DFT results

Within r²SCAN, ordered Ga₀.₇₅Al₀.₂₅N in I4̄2m is found to have a formation energy per atom of -0.89 eV per atom.

Within HSE, Hf₂SnO₆ (hafnium tin oxide) in P4₂/mnm is found to have a formation energy per atom of -2.94 eV per atom.

Within r²SCAN, TlCuHfSe₃ (thallium copper hafnium selenide) in Cmcm is found to have a formation energy per atom of -1.00 eV per atom.

MnFeCo2 in Fm-3m was studied in r²SCAN, where its formation energy per atom equals -0.20 eV per atom.

Within r²SCAN, the Ba-Ir-Pt compound Ba₄IrPt in R3̄m is found to have a formation energy per atom of -0.44 eV per atom.

ReOsAl in I4mm was studied in r²SCAN, where its formation energy per atom equals -0.31 eV per atom.

GeSe₂ in Fdd2 was studied in r²SCAN+rVV10, where its formation energy per atom equals -0.29 eV per atom. Measurements on GeSe2 (P21/c) find a formation enthalpy of -102 kJ/mol (by combustion calorimetry in fluorine).

Within r²SCAN+rVV10, AlRhSe3 in R3m is found to have a formation energy per atom of -0.71 eV per atom.

CsCl-type CoTi (no spin) was studied in r²SCAN, where its formation energy per atom equals -0.25 eV per atom. When CoTi (Pm-3m) is measured, the formation enthalpy is -0.428 eV/atom (298 K, direct synthesis calorimetry).

Within HSE06+D3, InGe₂Se in P3m1 is found to have a formation energy per atom of -0.29 eV per atom.

Within r²SCAN, Ti₆Sn₂C (titanium tin carbide) in P3̄m1 is found to have a formation energy per atom of -0.54 eV per atom.

M'-TaYO₄ in P2/c was studied in r²SCAN, where its formation energy per atom equals -3.56 eV per atom. In the lab, it shows a formation enthalpy of -2067 kJ/mol, or -3.571 eV/atom (M' monoclinic, powder, 298 K, oxide melt solution calorimetry with literature oxide enthalpies).

Within r²SCAN+U+rVV10, MoOF3 in Cm is found to have a formation energy per atom of -2.49 eV per atom.

ordered OsGa₂.₅Al₀.₅ in Cmm2 was studied in r²SCAN, where its formation energy per atom equals -0.33 eV per atom.

Within r²SCAN+rVV10, PtGe₂S₂ in R3̄ is found to have a formation energy per atom of -0.45 eV per atom.

SiO₂ in Ia3̄ was studied in r²SCAN, where its formation energy per atom equals -3.00 eV per atom. Experiment gives SiO2 (P3221) a formation enthalpy of -910.6 kJ/mol (298.15 K, CODATA key value).

Within r²SCAN, Y₃O₄F in C2/c is found to have a formation energy per atom of -3.83 eV per atom.

Within r²SCAN+rVV10, AuAgSiSe₃ in Cc is found to have a formation energy per atom of -0.23 eV per atom.

Within HSE, KSbO₃ in R3̄ is found to have a formation energy per atom of -1.62 eV per atom.

Within PBE0, tetragonal MgSr₂TeO₆ is found to have a formation energy per atom of -2.38 eV per atom.

Fe3Co4 in R-3 was studied in r²SCAN, where its formation energy per atom equals -0.18 eV per atom.

BaAg2 in P6/mmm was studied in r²SCAN+rVV10, where its formation energy per atom equals -0.26 eV per atom.

Within r²SCAN, Pt₂Ga₂O₇ (platinum gallium oxide) in C2/m is found to have a formation energy per atom of -1.27 eV per atom.

KPb₂F₅ (potassium lead fluoride) in P2₁/c was studied in r²SCAN, where its formation energy per atom equals -2.65 eV per atom.

Within r²SCAN+rVV10, NaSn₂N₂ (sodium tin nitride) in R3̄m is found to have a formation energy per atom of -0.10 eV per atom.

the Ta-Ni-Al compound Ta₂Ni₄Al in R3̄m was studied in r²SCAN, where its formation energy per atom equals -0.30 eV per atom.

Zr₄N₃ (zirconium nitride) in I4/mmm was studied in r²SCAN, where its formation energy per atom equals -1.68 eV per atom.

AuAt in F4̄3m was studied in r²SCAN+rVV10, where its formation energy per atom equals 0.25 eV per atom.

Os₆Sc₆Ge₃SiB₂ in P6̄ was studied in r²SCAN, where its formation energy per atom equals -0.74 eV per atom.

CuNi₃O₇ (copper nickel oxide) in P1̄ was studied in r²SCAN, where its formation energy per atom equals -0.82 eV per atom.

Within HSE06+D3, BaSnSeS2 in Pnma is found to have a formation energy per atom of -1.35 eV per atom.

K₂BiNi₃O₈ (potassium bismuth nickel oxide) in P2₁/c was studied in r²SCAN+U, where its formation energy per atom equals -1.21 eV per atom.